Computed values

Calculations on AgCaPSr [F-43m] with PBEsol yield an E_f of -0.65 eV atom⁻¹.
With SCAN+rVV10, we obtain for Pt3Ti [I4/mmm] a cell volume per atom of 14.6 Å³/atom. In the lab, Pt3Ti (P-3m1) shows a volume of 14.61 Å³/atom (diffraction).
Calculations on V5Mo2 [I4/mmm] (at 10 GPa) with TPSS yield a N(E) within ~0.2 eV of E_F of 1.142 states/eV per atom.
Calculations on TiNb2N3 [P63mc] with PBEsol+DMFT yield a max. long-lived d moment (PM state) of 0.126 μ_B, an instantaneous d-shell moment (maximum over sites) of 1.664 μ_B and an effective mass enhancement of 1.108.
Calculations on CsRbSeZn [F-43m] with TASK yield a calculated bandgap of 2.78 eV.
Calculations on chalcostibite CuS2Sb (-1.5% [100] uniaxial strain) with PET-MAD-S 1.6 (machine-learned potential) yield a directionally averaged lattice thermal conductivity κ_L at 300 K of 2.574 W/(m K) and an orientation-averaged phonon thermal conductivity at 300 K for isotopically pure material of 2.581 W/(m K). As measured, unstrained CuS2Sb (Pnma) has a thermal conductivity of 1.5 W/(m K) (300 K).
Calculations on Lu2O2Se [P-3m1] with MACE-MPA-0 (machine-learned potential) yield an E_f of -3.26 eV atom⁻¹.
With r2SCAN, we obtain for Pt4W [I4/m] an E_f of -0.28 eV atom⁻¹.